We ran PBEsol on Cu ((001) in-plane biaxial strain of -0.75%) and found that its resistivity ρ at 300 K is 1.6 μΩ cm. When unstrained Cu (Fm-3m) is measured, the resistivity is 1.67 μΩ cm (293 K, bulk). When hcp Zr (uniaxially strained by -1.2% along [112̄0]) is calculated with PBE, the DOS within ~0.2 eV of EF is 1.022 states/eV per atom. We ran PET-OMat-S (machine-learned potential) on Ti₂HfCN₂ (P3m1) and found that its cell volume per atom is 10.6 Å3/atom. When BeO (P4₂/mnm) is calculated with r²SCAN, the cell volume per atom is 7.1 Å3/atom. As measured, it has a volume of 6.97 Å³/atom (diffraction).